Computed values

We ran HSE06 hybrid DFT on Pt4Ge3SiTe4 (space group R3) and found that its computed band gap is 0.58 eV.
We ran r2SCAN+rVV10 on ScK8S4 (space group F-43m, #216) and found that its T_vis (daylight, 200 nm thick film) is 26 %, its localized surface plasmon resonance quality factor −ε1/ε2 at 555 nm is 0.00, its 555 nm reflectivity is 4 % and its difference in %R between polarizations (λ = 555 nm) is 0 points.
When InHgPSe (space group R3m, #160) is calculated with r2SCAN+rVV10, the G-modulus is 23 GPa and the elastic modulus (E) is 61 GPa.
We ran r2SCAN, from the optical spectrum on AlSc2O4 (space group Fd-3m, #227) and found that its free-carrier plasma frequency ωp is 2.28 eV.
We ran r2SCAN meta-GGA on SnCdCuK2Cs2As (space group Pmma, #51) and found that its total magnetic moment per atom is 0.00 μ_B/atom.
We ran r2SCAN, from the optical spectrum on half-Heusler SnCuMg and found that its free-carrier plasma frequency ωp is 7.16 eV.
When SbO2 (space group P42/mnm) is calculated with r2SCAN meta-GGA, the cell volume per atom is 13.6 Å^3/atom. Measurements on SbO2 (Pna21) find a volume of 12.83 Å³/atom (diffraction).
We ran r2SCAN meta-GGA on TaScB4 (space group P6/mmm, #191) and found that its total magnetic moment per atom is 0.00 μ_B/atom.